Calculated properties

Q: What does r²SCAN+rVV10 give for orthorhombic Mg$_{3}$MoN$_{4}$(010) (Pmn2$_{1}$)?
A: The ionization potential (IP) is 4.80 eV.

Q: What does r²SCAN give for Ag2SnTe2Se (Cc)?
A: The E$_{form}$ is -0.19 eV atom⁻¹.

Task: estimate the r²SCAN+rVV10 result for trigonal BiInTe (P3m1).
Answer: E$_{form}$ -0.27 eV atom⁻¹

Task: estimate the r²SCAN result for Nb2GaC MAX phase (P63/mmc).
Answer: electrical resistivity of a square nanowire 8 nm wide at 300 K (r2SCAN, with any SOC correction) 28.9 uOhm cm, Drude relaxation time at 300 K (r2SCAN, with any spin-orbit correction) 9.9 fs, r2SCAN Ziman electron-phonon resistivity at 77 K, SOC-corrected where applicable 2.92 uOhm cm, plasma energy ħω_p calculated with r2SCAN, including any SOC shift 4.58 eV, phonon-limited TCR at 300 K (r2SCAN, including any SOC correction) 0.400 % per K and maximum-to-minimum directional resistivity ratio from r2SCAN with any spin-orbit coupling correction 2.75

Task: estimate the r²SCAN0 result for cubic Lu$_{2}$MgS$_{4}$ (Fd-3m) (remark: without LO-TO splitting).
Answer: highest Γ-point phonon frequency 351 cm^-1

Task: estimate the HSE06+D3 result for tetragonal Sm$_{2}$InH$_{2}$ (I4/mmm) (remark: 4f levels left out).
Answer: theoretical VBM–CBM gap 0.00 eV

Q: What does r²SCAN give for orthorhombic Mn$_{3}$Fe (Pmmm)?
A: The rigidity modulus is 55 GPa and the modulus of elasticity is 135 GPa.

Q: What does r²SCAN give for the (201) surface of Sc4Bi3Se (Cmmm)?
A: The WF is 3.77 eV.

Task: estimate the r²SCAN with the gap of HSE06, with independent particles result for tetragonal KScTe$_{4}$ (P4/nbm).
Answer: film k at 365 nm 1.77 and film n at 365 nm 2.85

Q: What does HSE06 give for orthorhombic Cu$_{2}$MgSiSe$_{2}$S$_{2}$ (Pmn2$_{1}$)?
A: The theoretical VBM–CBM gap is 2.44 eV.

Q: What does strained cells' stresses (r²SCAN) give for tetragonal Ag$_{2}$BeSiTe$_{4}$ (I-42m) (temperature: 900, bands: hse06, carriers: holes, doping: 19)?
A: The longitudinal modulus used as AMSET input is 74 GPa.

Task: estimate the r²SCAN with the gap of G0W0@r²SCAN, with independent particles result for scheelite-type barium molybdate (I4$_{1}$/a) (gap: G0W0).
Answer: highest principal refractive index n$_{max}$ (λ → ∞) 1.88 and single-oscillator energy E$_{0}$ 10.4 eV

Task: estimate the Boltzmann equation in r²SCAN result for melilite-type Y$_{2}$Be$_{2}$GeO$_{7}$.
Answer: wave-like tunneling fraction of the lattice thermal conductivity at 300 K from the Boltzmann transport equation with r2SCAN 10.04 %, max-to-min anisotropy ratio of the phonon thermal conductivity at 300 K from r²SCAN BTE calculations 1.16, minimum principal component of κ$_{ph}$(300 K) from the BTE at the r²SCAN level 4.97 W m-1 K-1, r2SCAN Boltzmann-equation mean phonon linewidth relative to frequency at 300 K 2.10 % and orientationally averaged κ$_{lat}$ at 300 K from r2SCAN 5.24 W m-1 K-1

Task: estimate the r²SCAN result for tetragonal FePt$_{8}$ (I4/mmm).
Answer: E$_{form}$ -0.17 eV atom⁻¹

Q: What does r²SCAN+rVV10 give for tetragonal Ag$_{2}$BeSnSe$_{4}$ (I-42m)?
A: The E$_{form}$ is -0.40 eV atom⁻¹.

Q: What does HSE06 give for trigonal InCrTeO$_{6}$ (P-31c)?
A: The phonon mean free path at 50% cumulative lattice thermal conductivity at 300 K (BTE, HSE06) is 80.1 nm and the four-phonon scattering fraction for heat-carrying phonons at 300 K (BTE, HSE06) is 2.9 %.

Task: estimate the r²SCAN+U+rVV10 result for triclinic MoBr$_{2}$Cl$_{3}$ (P-1) (remark: the magnetic order is undecided).
Answer: total magnetic moment per atom 0.17 μB/atom

Task: estimate the r²SCAN, intrinsic part, bands filled at 300 K result for LuPdGa (Pnma) (remark: two meshes differ by 25).
Answer: unconventional spin Hall conductivity (r²SCAN, spin polarisation along the spin flow) 31 ħ/e S/cm

Task: estimate the r²SCAN, for one domain at 0 K result for Zn3MnS4 (I-42m).
Answer: unsigned longitudinal piezoelectric modulus d in the c direction 0.0 pC/N

Q: What does r²SCAN give for AgInSiS4 (I-4)?
A: The clamped-ion dielectric permittivity ε(∞) is 5.49.

Q: What does HSE06, without spin-orbit coupling give for tetragonal samarium oxychloride (P4/nmm) (remark: 4f levels left out)?
A: The theoretical bandgap of the photodiode absorber is 6.20 eV.

Task: estimate the r²SCAN result for monoclinic Cu$_{2}$MgSiSeS$_{3}$ (Cm).
Answer: calculated density 3.80 g cm⁻³ and energy above the convex hull of competing phases 16 meV atom⁻¹

Task: estimate the r²SCAN result for orthorhombic La$_{3}$ZnO (Imma).
Answer: electrical resistivity due to phonon scattering at 300 K in the direction of highest conductivity (r²SCAN plus any spin-orbit coupling correction) 87.25 uOhm cm

Q: What does r²SCAN give for the (211) surface of Nb4NiSi (P4/mcc) (no spin)?
A: The WF is 4.24 eV.

As measured, BiCo2BP2O10 (P21/m) has a volume of 10.92 Å³/atom (293 K, diffraction).
Q: What does r²SCAN+U give for monoclinic BiCo$_{2}$BP$_{2}$O$_{10}$ (P2$_{1}$/m)?
A: The cell volume per atom is 10.9 Å3/atom.

Task: estimate the r²SCAN+rVV10, with independent particles result for Li3Mg2Sn3 (C2/m).
Answer: film k at 193 nm 1.86 and film n at 193 nm 0.39

Q: What does HSE06 give for monoclinic Na$_{3}$InO$_{3}$ (P2$_{1}$/c)?
A: The theoretical minimum direct band gap is 3.13 eV.

Task: estimate the r²SCAN+DMFT at 600 K with a fixed double counting result for HfMn6Sn6 (P6/mmm).
Answer: change in resistivity ρ on lowering the assumed scattering rate from Γ to Γ/10 1 %, DMFT-calculated S²/ρ in the PM phase at 600 K 0.0 μW/(cm K²) and electron thermal conductivity at 600 K from dynamical mean-field theory 7.03 W m-1 K-1

Q: What does r²SCAN give for tetragonal Ti$_{4}$NbN$_{4}$(310) (I4/m)?
A: The WF is 3.01 eV.

Q: What does r²SCAN+rVV10 give for monoclinic ScSbS$_{3}$ (P2$_{1}$/m)?
A: The calculated density is 3.76 g cm⁻³, the energy above the convex hull of competing phases is 48 meV atom⁻¹ and the cohesion energy is 4.47 eV atom⁻¹.

Task: estimate the r²SCAN+rVV10 result for tetragonal Y$_{2}$Bi (P4/nmm).
Answer: incompressibility 60 GPa

Q: What does r²SCAN+rVV10 give for rhombohedral Sb$_{4}$Te$_{2}$S (R-3m)?
A: The spectrally averaged (400–700 nm) volume-normalised absorption of a small nanosphere in water is 7.3 μm² per μm³.